DFT results

At the r2SCAN+D3(BJ) level, Al$_2$As$_2$In$_2$PSb (space group P1, #1) (P1 ordering, 67% unlike pairs) (remark: doubtful: it includes the strain energy of another functional's geometry) shows an E$_f$ of -0.4 eV atom⁻¹.
According to GGA-PBE, In2V2O3S3 (space group C2) (spins alternating (010) planes) has a volume per atom of 17 Å³ per atom.
At the GGA-PBEsol level, Br$_3$KSr (space group P4/mbm, #127) shows a theoretical direct band gap of 3.873 eV.
At the PET-OMAD-S (machine-learned potential) level, zinc-blende gallium phosphide shows a Vickers hardness (empirical model) of 6.795 GPa, a polycrystalline longitudinal sound velocity of 5.769 km s⁻¹, an isotropic aggregate V$_S$ of 3.289 km s⁻¹ and a Debye temperature derived from elastic moduli of 400.3 K. Experimentally, it has a Knoop hardness of 964 kgf/mm² (zincblende), a longitudinal speed of sound of 6.3 km/s, a transverse speed of sound of 3.75 km/s and a Debye temperature of 435 K.
According to DFT-LDA, ZrGeO4 (space group P-4m2) (at 3 GPa) has an effective mass of electrons of 0.26 mₑ.
At the r²SCAN level, Y2In3AlN6 (space group Cm) shows a m$_h$* (harmonic average over directions) of 0.735 mₑ.
At the GGA-PBEsol level, GaAl2N3 (space group Cmc21) (-2.4% biaxial strain in the (001) plane) shows a first-shell Ga bond distance (max.) of 1.942 Å and an out-of-plane strain ε$_⊥$ for the (001) orientation of 1.263 %.
According to optB86b-vdW, bcc tantalum has a volume per atom of 18 Å³ per atom. When it is measured, the volume is 18.01 Å³/atom (diffraction).
According to rSCAN, wurtzite indium antimonide (P = 0.5 GPa) has a volume per atom of 35 Å³ per atom. When InSb (F-43m) at ambient pressure is measured, the volume is 33.98 Å³/atom (diffraction).
At the GGA-PBE level, zinc-blende SnC (space group F-43m) shows a volume per atom of 17 Å³ per atom.
At the GGA-PBEsol level, CoMn (space group P$\bar{3}$m1, #164) (remark: doubtful) shows a magnetization M of 0.0 μ_B/atom.
At the HSE level, AlBN$_4$Sc$_2$ (space group P4/mmm, #123) shows a theoretical band gap of 1.0 eV.
At the GGA-PBEsol level, Ru7Rh3 (space group P3m1) (+3% biaxial strain in the (10-10) plane, other dimensions held) shows a mean nearest-neighbor separation of 2.661 Å, a shortest Rh–neighbor distance in the first coordination shell of 2.701 Å and a first-shell Rh bond distance (max.) of 2.812 Å.
At the DFT-LDA level, wurtzite boron nitride shows a static k value of 7. In the lab, BN (cubic) shows a static permittivity of 7.1 (polycrystal, 298 K, hot-pressed compact of crystallites, infrared reflectivity oscillator analysis).
At the GGA-PBE level, HfN$_2$Ti (space group Pmmn, #59) (ε$_{biax}$ = +1.5% in the (001) plane, all other strains zero) shows a near-Fermi-level density of states (DOS, window half-width ≈ 0.2 eV) of 0.388 states/eV per atom, an energy relative to the unstrained structure of 9.148 meV atom⁻¹ and an average in-plane stress (tensile positive) of 8.926 GPa.
According to HSEsol, tin (space group I4/mmm, #139) has a theoretical band gap of 0.0 eV. Measurements on Sn (α, Fd-3m) find a band gap of 0.0 eV (300 K).